Calculated properties

formula	symmetry	case	functional	remark	result	experiment
ZrSn₂S₆	-	2D sheet	SCAN	-	electron affinity χ 5.67 eV	-
orthorhombic silver indium sulfide	-	(010) slab, film thickness 8.2 Å	HSE06@PBE	-	calculated bandgap energy 2.32 eV	bulk AgInS2 (Pna21): band gap = 1.98 eV (300 K, polarized electroreflectance)
NbMoN₂	P3m1	Zr_{Nb} center (site 2 of 2), substitution level 1/8	PBE	-	ΔE_sub -0.67 eV	-
ordered InSe₀.₅S₀.₅	R3m	-	PBE+D3(BJ)	-	hole effective mass m_h* harmonically averaged over directions 0.173 mₑ	-
GaAlAsSb	P3m1	(112̄0) slab, film thickness 8.3 Å	PBE	-	E_vac − E_VBM 5.00 eV	-
InGaAlN₃	Cm	(010) slab, film thickness 14.7 Å	PBEsol	-	electron affinity χ 4.05 eV	-
Cd₃Zn₂S₃Se₂	R3m	(112̄0) slab, film thickness 4.1 Å	LDA	doubtful: it includes the strain energy of another functional's geometry	γ_surf 0.50 J/m2	-
TiTaSi₄	P2/c	(001) slab, film thickness 8.3 Å	PBEsol	-	γ_surf 2.67 J/m2	-